Computed values

Calculations on the (101) surface of PtCuAl4 (space group P4/mmm) (13.4 Å film) with GGA-PBE yield a theoretical band gap of 0.0 eV.

Calculations on In₃AlAs₄ (space group Pmm2, #25) with LAK yield a theoretical band gap of 0.8 eV.

With r²SCAN, we obtain for Sc₃In₅BAl₃N₁₂ (space group P31m, #157) a theoretical band gap of 1.4 eV.

With HSE06, we obtain for the (111) α-Ge surface (10.0 Å slab, dangling bonds saturated with H) a theoretical band gap of 1.0 eV.

Calculations on a two-dimensional (2D) nanosheet of AlGa₂Se₂S with PBE0@PBE yield a theoretical band gap of 3.6 eV.

With r²SCAN, we obtain for a sheet of SnSSe (space group C2/m) (3 layers) a theoretical band gap of 1.2 eV. As measured, SnSSe (alloy, P-3m1) has a band gap of 1.59 eV (nanostructure, diffuse reflectance).

Calculations on CsRbPtI6 (space group F-43m) with GGA-PBEsol yield a theoretical band gap of 0.3 eV.

With PBE+D3(BJ), we obtain for a two-dimensional (2D) nanosheet of tetradymite-type Sb₂SeTe₂ (layer count 2) a theoretical band gap of 0.4 eV. As measured, bulk Sb2SeTe2 (R-3m) has a band gap of 0.34 eV (296 K, optical transmission).

Calculations on the (101) MgHg₂ surface (space group I4/mmm, #139) (t_film = 10.5 Å) with PBE+D3(BJ) yield a theoretical band gap of 0.0 eV. Measurements on bulk MgHg2 (tI6 (MoSi2), I4/mmm) find a band gap of 0 eV (a metal, no gap).

With HSE06@PBE, we obtain for the (001) MgGeO₃ surface (space group C2/m, #12) (t_film = 11.9 Å) a theoretical band gap of 4.2 eV. Experiment gives bulk MgGeO3 (Pbca) an optical gap of 5.68 eV (polycrystal, 295 K, diffuse reflectance).

With r²SCAN, we obtain for Sc₂PBr₂Cl (space group Pmmm, #47) a theoretical band gap of 0.0 eV.

With HSE06, we obtain for the (001) α-cristobalite SiO₂ surface (t_film = 8.9 Å) a theoretical band gap of 5.2 eV. Measurements on bulk SiO2 (amorphous, fused silica) find a band gap of 8.9 eV.

Calculations on In4PAsSb2 (space group Pm) with SCAN yield a theoretical band gap of 0.0 eV.

Calculations on the (0001) SnO₂ surface (space group P3₁21, #152) (t_film = 10.4 Å) with PBE+D3(BJ) yield a theoretical band gap of 1.8 eV. Measurements on bulk SnO2 (P42/mnm) find a band gap of 3.54 eV.

Calculations on Ru₂Ni₂SnGeSi₂ (space group Pm, #6) with HSE03 (remark: doubtful: the step to a band edge, which was taken from another method's bands, may not hold here) yield a theoretical band gap of 0.0 eV.

With HSE06, we obtain for MoSTe (space group P3̄m1, #164) a theoretical band gap of 0.4 eV.

Calculations on the (112̄0) ZnHgSTe surface (space group P3m1, #156) (t_film = 4.3 Å) with r²SCAN yield a theoretical band gap of 2.4 eV.

Calculations on HfSSe (space group P3m1, #156) with GLLB-SC yield a theoretical band gap of 1.3 eV.

Calculations on the (110) NiMg surface (space group Pm3̄m, #221) (t_film = 6.4 Å) with LDA yield a theoretical band gap of 0.0 eV.

With PBEsol0, we obtain for the (001) PbWS₄ surface (space group I4₁/a, #88) (t_film = 15.5 Å) a theoretical band gap of 2.0 eV.

With GGA-PBEsol, we obtain for LaFeO3 (space group R-3c) a theoretical band gap of 0.0 eV.

Calculations on the (11-20) surface of InAlNSb (space group P3m1) (5.8 Å film) with LDA yield a theoretical band gap of 0.0 eV.

Calculations on the (112̄0) CuPt-ordered In₂PAs surface (t_film = 6.3 Å) with HSE06 yield a theoretical band gap of 1.0 eV.

Calculations on the (112̄0) MgZnO₂ surface (space group P6̄m2, #187) (t_film = 3.5 Å) with GLLB-SC yield a theoretical band gap of 3.8 eV. In the lab, Mg0.5Zn0.5O (alloy) shows a band gap of 4.5 eV (film, metastable solid solution).

Calculations on the (112̄0) GaAlO₃ surface (space group R3c, #161) (t_film = 7.4 Å) with HSE06@PBE yield a theoretical band gap of 3.8 eV. When GaAlO3 (alloy, R-3c) is measured, the band gap is 6.45 eV (film, XPS energy-loss onset).

With PBE0@PBE, we obtain for a two-dimensional (2D) nanosheet of Sb₄SeS₅ (space group Cm, #8) (layer count 2) a theoretical band gap of 1.2 eV.

With GGA-PBE, we obtain for NaLiAg₂Cl₄ (space group Pmm2, #25) a theoretical band gap of 1.9 eV.

Calculations on a two-dimensional (2D) nanosheet of Ga₂TeSe (space group Cm, #8) (layer count 2) with HSE06@PBE yield a theoretical band gap of 1.8 eV. When GaTe0.5Se0.5 (alloy, monoclinic, C2/m) is measured, the band gap is 1.8 eV (nanostructure, photoluminescence).

Calculations on a two-dimensional (2D) nanosheet of VTaTe₄ (space group P2/m, #10) (number of layers: 1) with HSEsol yield a theoretical band gap of 0.0 eV.

With HSE06@PBE, we obtain for the (100) InAl₂P₃ surface (space group Imm2, #44) (t_film = 7.9 Å) a theoretical band gap of 2.2 eV.

Calculations on the (11-20) surface of Ge3Si (space group P3m1) (12.0 Å film, hydrogen-capped) with HSE06 yield a theoretical band gap of 1.5 eV.

Calculations on a (111) film of NbCd3 (about 12 Å thick) with GGA-PBEsol yield a theoretical band gap of 0.0 eV.